Simulation summary

formula & space group & case & functional & remark & theoretical band gap [eV] & experiment \\
\hline
hexagonal SrIr3B2 & P6/mmm, hexagonal & - & r2SCAN & - & 0.0 & - \\
trigonal Ti6Ga2C & P-3m1, trigonal & - & PBEsol & - & 0.0 & - \\
CuTe2 & Pa-3 & - & r2SCAN & - & 0.0 & band gap 0 eV (a metal, no gap) \\
monoclinic Mg2Cd2Te3Se & C2, monoclinic & - & DD-r2SCANH with spin-orbit coupling & - & 2.6 & - \\
triclinic TaSb7F40 & P-1, triclinic & start: r²SCAN & GW (G0W0@r2SCAN) & - & 8.3 & - \\
orthorhombic SrCaSn & Pnma, orthorhombic & no spin & r2SCAN & - & 0.0 & - \\
orthorhombic DyOsB2 & Pnma, orthorhombic & - & r2SCAN & 4f levels left out & 0.0 & - \\
tetragonal CuHg2InSe4 & I-42m, tetragonal & - & HSE06+D3 & - & 0.4 & - \\
orthorhombic Bi4Se3S3 & Pmc2_1, orthorhombic & - & DD-r2SCANH with spin-orbit coupling & - & 1.1 & - \\
orpiment (diarsenic trisulfide) & - & - & HSE06 & - & 2.8 & band gap 2.6 eV (orpiment, approximate) \\
tetragonal K2BeGeTe4 & I-42m, tetragonal & - & HSE06 & - & 1.1 & - \\
La2Au & Pnma & - & r2SCAN & - & 0.0 & - \\